Simulation summary

Calculations on Fe₂MnGa(331) (Fm3̄m, #225) with r2SCAN meta-GGA yield a work function of 4.3 eV.
With r²SCAN+U, we obtain for KCuFe(PO₄)₂ (P2₁/c, #14) a net moment of 0.0 μB/atom.
With r2SCAN meta-GGA, we obtain for NaLiGeP₂(001) (P2/m, #10) a surface energy of 0.5 J/m2.
Calculations on GdMgRuB₆ (P2/m, #10) with r2SCAN meta-GGA yield a free path beyond which half of the heat is carried at 300 K by the Boltzmann equation in r2SCAN of 118.5 nm, a share of the heat-carrying phonons' scattering that is by four-phonon collisions at 300 K by the Boltzmann equation in r2SCAN of 2.0 % and a rise in the lattice thermal conductivity in r2SCAN at 300 K with one isotope of each element of 10.8 %.
Calculations on K₃VO₄ (P2₁3, #198) with r²SCAN+rVV10 yield a volume of 17 Å³/atom. In the lab, K3VO4 (I-42m) shows a volume of 17.82 Å³/atom (diffraction).
With r²SCAN+rVV10, we obtain for Rb₂NaSbSeS₃ (Cm, #8) a calculated band gap of 2.4 eV.
Calculations on Rh₆Sn₅Bi(202̄1) (P31m, #157) with r2SCAN meta-GGA yield a surface energy of 1.4 J/m2.
Calculations on V₂Mo₂O₁₁ (P1, #1) with r2SCAN meta-GGA yield an electronic permittivity by r2SCAN of 5.53.
With AMSET without the carriers' screening of phonons (r²SCAN's bands fitted to HSE06's, with spin-orbit coupling), we obtain for WMoO6 (Pc) (temperature: 900, bands: hse06, carriers: electrons, doping: 19) a mobility of electrons at 900 K by AMSET of 4 cm²/(V s), a mobility of electrons at 900 K by AMSET along the second-best axis of 4 cm²/(V s), a share of polar phonons in the pure crystal's scattering of electrons at 900 K of 92 %, a rate at which polar phonons scatter electrons in the pure crystal at 900 K of 423.9 per ps, a mobility with 10¹⁹ electrons per cm³ at 900 K by AMSET of 3 cm²/(V s) and a conductivity with 10¹⁹ electrons per cm³ at 900 K by AMSET of 6 S/cm.
With r2SCAN meta-GGA, we obtain for MoO₃ (P2₁, #4) an energy above competing phases of -33 meV/atom.
With r²SCAN with the gap of HSE06, with independent particles, we obtain for LiCuIn₂Te₄ (I4̄, #82) a film's extinction coefficient k at 248 nm of 1.78 and a film's refractive index n at 248 nm of 2.55.
With G0W0 with spin-orbit coupling, we obtain for Ba2InTaO6 (Fm-3m) a calculated band gap of 6.3 eV.
Calculations on the (3-2-12) surface of (Se6)(Te3Se3) (R3) with r²SCAN+rVV10 yield a surface energy of 0.2 J/m2.
Calculations on Sr₆CaBi₂F₁₀ (I4/mmm, #139) with r2SCAN meta-GGA yield a width of the clear window above the lowest plasmon of 1.71 eV, a width of the hyperbolic range of photon energy of 1.96 eV, a yellowness b* of 69, a transmittance of daylight through a film 10 nm thick of 98 %, a mean absorption of a small sphere in water from 700 to 1350 nm of 43.0 μm² per μm³ and a mean absorption of a small sphere in water from 400 to 700 nm of 4.7 μm² per μm³.
Calculations on CSe2 (I-42d) (temperature: 300) with HSE06 hybrid DFT yield a lattice thermal conductivity along c at 300 K by the Boltzmann equation in HSE06 of 12.71 W/(m K) and a rise in the lattice thermal conductivity in HSE06 at 300 K with one isotope of each element of 5.4 %.
Calculations on BaGeSe₂ (P1, #1) with r²SCAN+rVV10 yield a density of 5.24 g/cm³ and a cohesive energy of 4.21 eV/atom.